Computed values

| formula | symmetry | system | functional | result | experimental value |
|---|---|---|---|---|---|
| rock-salt titanium nitride | - | uniaxial strain ∥ [001]: +1.5% | MEAM (force field) | strain-induced change in total energy 3.881 meV atom⁻¹; uniaxial stress (tension positive) 8.526 GPa | - |
| YInGa4N6 | Cm | biaxially strained by +2.4% in the (010) plane | GGA-PBE | strain-induced change in total energy 11.76 meV atom⁻¹; ⟨σ_∥⟩ (tension positive) 5.949 GPa | - |
| Si3C2Ge | P3m1 | - | PET-MAD-S 1.6 (machine-learned potential) | Hill shear modulus 80.57 GPa; modulus of elasticity (Hill average) 204.6 GPa; elastic modulus C11 238.8 GPa; elastic modulus C12 60.58 GPa; elastic modulus C13 113.2 GPa; elastic modulus C33 313.4 GPa | - |
| InGa5P6 | Cm | - | GFN1-xTB (tight binding) | average volume per atom 22.9 Å^3/atom | - |
| InGaAs2 | P3m1 | - | GGA-PBEsol | Hill shear modulus 31.04 GPa; modulus of elasticity (Hill average) 79.47 GPa; elastic modulus C11 102.8 GPa; elastic modulus C12 42.31 GPa; elastic modulus C13 30.89 GPa; elastic modulus C33 128.8 GPa | - |
| ScNbO4 | P-4m2 | - | GGA-PBEsol | formation energy from the elements -3.04 eV per atom | - |
| NaCl-type thorium monosulfide | - | - | LDA (VWN) | average DOS within approximately ±0.2 eV of the Fermi level 0.656 states/eV per atom; average Fermi velocity 5.906 10⁵ m/s | - |
| Hf5C2N3 | R-3m | -4.5% biaxial strain in the (0001) plane, other dimensions held | LDA | average DOS within approximately ±0.2 eV of the Fermi level 0.213 states/eV per atom | - |
| TbNi4Si | Cmmm | - | GGA-PBE | lattice parameter a 5.076 Å; cell length b 8.175 Å; c-axis length 3.958 Å; density ρ 8.528 g/cm3; mean nearest-neighbour distance 2.450 Å; d_min(Si–first shell) 2.365 Å | a = 5.048, b = 8.205, c = 3.942 Å (1.5 K, neutron powder diffraction, on the paper's own axes) |
| TaMoSiN | R3m | at 1.5 GPa | SCAN | average volume per atom 12.6 Å^3/atom | - |
| ScAl3O6 | Cm | biaxially strained by +0.5% in the (100) plane | rigid-ion Morse (force field) | strain-induced change in total energy 0.112 meV atom⁻¹; ⟨σ_∥⟩ (tension positive) 0.358 GPa | - |
| ScInN2 | R-3m | uniaxial strain ∥ [0001]: -0.75% | GGA-PBEsol | lowest Γ-point phonon frequency excluding acoustic modes (imaginary reported as negative) 136.7 cm-1; average ε_∞ 9.089 | - |